MoZn4In8Sn3Sb15Te (Pm, #6)
functional: r2SCAN+rVV10
formation energy from the elements: -0.08 eV per atom

Cr3Si5B (Cmcm, #63)
functional: DFT-PBEsol
formation energy from the elements: -0.44 eV per atom

Na2Sc3Cu4Sn4 (R-3m)
functional: r2SCAN+rVV10
formation energy from the elements: -0.42 eV per atom

La4Y2Cu3P3O6 (Cmc2_1, #36)
functional: DFT (r2SCAN)
formation energy from the elements: -2.56 eV per atom

Na3HgRu4O12 (R3, #146)
functional: hybrid DFT (HSE06)
formation energy from the elements: -1.09 eV per atom

PdSO4 (C2/c)
functional: DFT (r2SCAN)
formation energy from the elements: -1.06 eV per atom

GaHf2NTe2 (P-3m1, #164)
functional: DFT (r2SCAN)
formation energy from the elements: -0.79 eV per atom

Ti15W17 (Fm-3m, #225)
functional: DFT (r2SCAN)
formation energy from the elements: -0.01 eV per atom

HfZrCo2Al8Sb4 (I4/mmm, #139)
functional: DFT (r2SCAN)
formation energy from the elements: -0.10 eV per atom

Ta37Se30 (Pm, #6)
functional: r2SCAN+D4
formation energy from the elements: -0.66 eV per atom

Sr2Bi2W3SiO16 (P-4, #81)
functional: r2SCAN+rVV10
formation energy from the elements: -2.51 eV per atom

Ba2LuGaSnO3 (P4/nmm, #129)
functional: DFT (r2SCAN)
formation energy from the elements: -2.42 eV per atom

RbTlBi2Se4 (R-3m, #166)
functional: r2SCAN+rVV10
formation energy from the elements: -0.71 eV per atom

KFe2Ni (Cmcm)
functional: DFT (r2SCAN)
formation energy from the elements: 0.68 eV per atom

scheelite-type strontium tungsten oxide
functional: r2SCAN+rVV10
formation energy from the elements: -2.92 eV per atom
experiment: formation enthalpy -1639 kJ/mol (298 K, Barin's thermochemical tables)

Au2CuAl (Fm-3m, #225)
functional: DFT (r2SCAN)
formation energy from the elements: -0.26 eV per atom

LiMn2Pt5 (Cmmm, #65)
functional: DFT (r2SCAN)
formation energy from the elements: -0.58 eV per atom

GdSnTaO6 (Pna2_1, #33)
functional: DFT (r2SCAN)
formation energy from the elements: -2.94 eV per atom

Sb5O6Cl3 (R-3, #148)
functional: hybrid DFT (HSE06)
formation energy from the elements: -1.11 eV per atom

LiCu3Ti2O6 (C2/m, #12)
functional: hybrid DFT (HSE06)
formation energy from the elements: -2.09 eV per atom

TiAlSn (P4/nmm, #129)
functional: DFT (r2SCAN)
formation energy from the elements: -0.31 eV per atom

CuTaO3 (R-3c, #167)
functional: r2SCAN+rVV10
formation energy from the elements: -2.28 eV per atom

K8Mg7InOF23 (P4mm, #99)
functional: r2SCAN+rVV10
formation energy from the elements: -3.49 eV per atom

In17NbMo2TcO36 (P1, #1)
functional: DFT (r2SCAN)
formation energy from the elements: -1.90 eV per atom